Calculated properties

At the r2SCAN+rVV10 level, SnGeO2 (P4/nmm) (remark: without LO-TO splitting) shows a maximum zone-center phonon frequency (no LO-TO splitting) of 556 cm^-1.

According to r2SCAN+D3(BJ), BiSbS3 (Immm) (at 6 GPa) has a longest S–neighbour distance in the first coordination sphere of 2.804 Å and a dilatation ΔV/V of -9.939 %.

According to revPBE, tetragonal BTO (-3% biaxial strain parallel to (100)) has an effective mass of electrons of 0.62 m_0. In the lab, unstrained BaTiO3 (P4mm) shows an electron mass of 6.5 m_e.

According to DFT-PBEsol, LaAlO3 (LAO) (I4/mcm) (remark: without LO-TO splitting) has a maximum zone-center phonon frequency (no LO-TO splitting) of 756 cm^-1.

According to PET-OMAD-S (machine-learned potential), Al6P5N (P31m) has an E_form of -0.65 eV per atom.

According to DFT-PBE, TiVSi4 (Amm2) (+1.2% biaxial strain parallel to (010)) has a mean density of states in a window of roughly ±0.2 eV centred on EF of 0.502 states/eV per atom.

According to MACE-MPA-0+D3(BJ) (machine-learned potential), EuSrHfZrO6 (F-43m) has a volume per atom of 14.2 Å³/atom.

At the MS2 level, a sheet of HfZrO3Te (-1% uniaxial strain along a shortest lattice vector) (remark: doubtful) shows a CBM depth below vacuum of 4.08 eV.

At the DFT-PBE level, MgZn3Cd2O6 (Cm) (+1% biaxial strain parallel to (100)) shows a hole effective mass (harmonic mean over directions) of 0.412 m_0, an energy difference ΔE with respect to the unstrained lattice of 1.061 meV/atom and a half-trace of the in-plane stress tensor (compression negative) of 1.331 GPa.

At the DFT-PBEsol level, beta-silicon nitride (starting from the P63/m structure) shows an a-axis lattice constant of 7.627 Å, a c of 2.911 Å, a crystal density of 3.177 g/cm3, a nearest-neighbor distance averaged over all atoms of 1.737 Å and a shortest Si nearest-neighbor distance of 1.734 Å. Experiment gives it a = 7.608, c = 2.911 Å (β (hP14)) and a density of 3.1 g/cm³ (β, ceramic, hot-pressed).

At the TPSS level, KPb2 (Fd-3m) (remark: doubtful) shows a mean density of states in a window of roughly ±0.2 eV centred on EF of 0.822 states/eV per atom.

At the DFT-PBE level, NbO2 (niobium dioxide) (C2/m) shows a mean density of states in a window of roughly ±0.4 eV centred on EF of 0.313 states/eV per atom.

According to r2SCAN+rVV10, 1T-NbTe2 (P-3m1) has a mean density of states in a window of roughly ±0.2 eV centred on EF of 0.638 states/eV per atom and a Fermi velocity averaged over the Fermi surface of 4.494 10⁵ m/s.

According to MACE-MPA-0 (machine-learned potential), Zr2V3N5 (R-3m) has an E_form of -1.26 eV per atom.

At the DFT (LDA) level, B4N3P (P-6m2) shows a volume per atom of 10.0 Å³/atom.

According to DFT-PBEsol, Bi2RuAlO6 (R-3) has a volume per atom of 11.5 Å³/atom.

At the DFT-r2SCAN level, CdNiO2 (P3m1) shows a magnetic moment per atom of 0.51 μB per atom.

At the DFT-PBE level, W6CoPt (P4/mmm) shows a magnetic moment per atom of 0.04 μB per atom.

At the rVV10 level, GaB3N2P2 (Pmm2) (under an applied pressure of 8 GPa) shows an effective mass of electrons of 0.42 m_0.

At the DFT-PBEsol level, Sr2HfSnO6 (C2/m) (at 12 GPa) shows a volume per atom of 12.5 Å³/atom.

According to MACE-MPA-0 (machine-learned potential), CLYC (CLYC) (+1% biaxial strain parallel to (110)) has an energy difference ΔE with respect to the unstrained lattice of 0.648 meV/atom and a half-trace of the in-plane stress tensor (compression negative) of 0.341 GPa.

At the PET-MAD-S 1.6 (machine-learned potential) level, LiPdGa2 (Fm-3m) (at 5 GPa) shows a compression modulus of 102 GPa.

According to PET-OMat-S (machine-learned potential), NiAs-type titanium monosulfide has an energy relative to the R-3m phase of -112.3 meV/atom.

At the RPBE level, Nb2W3C2N3 (P-6m2) (+2% biaxial strain in the (0001) plane, other dimensions held) shows a mean density of states in a window of roughly ±0.2 eV centred on EF of 0.268 states/eV per atom.

At the MACE-MPA-0 (machine-learned potential) level, B6AsSb5 (Cm) shows a compression modulus of 118 GPa.

According to DFT-PBE, Sn3C2Ge (I-4m2) has a mean density of states in a window of roughly ±0.2 eV centred on EF of 0.125 states/eV per atom.

At the DFT (LDA) level, FeCoB (Ima2) (-1.5% biaxial strain parallel to (001)) shows a magnetic moment per atom of 0.88 μB per atom.

At the DFT-r2SCAN level, ordered Ge0.5Si4.5C (Cm) shows a volume per atom of 16.6 Å³/atom.

According to PET-MAD-S 1.6 (machine-learned potential), Ge7S2Se5 (Immm) has a volume per atom of 21.7 Å³/atom.

At the DFT-PBEsol level, SiO2 (silica) (Cc) (under an applied pressure of 2 GPa) shows a volume per atom of 14.0 Å³/atom. Experimentally, SiO2 (Cc) at ambient pressure has a volume of 14.65 Å³/atom (diffraction).

At the Stillinger-Weber (force field) level, CdHgSTe (R3m) (under an applied pressure of 0.5 GPa) shows a volume per atom of 28.8 Å³/atom.

At the DFT-PBE level, cubic perovskite cesium calcium fluoride (remark: doubtful) shows a hole effective mass (harmonic mean over directions) of 3.513 m_0.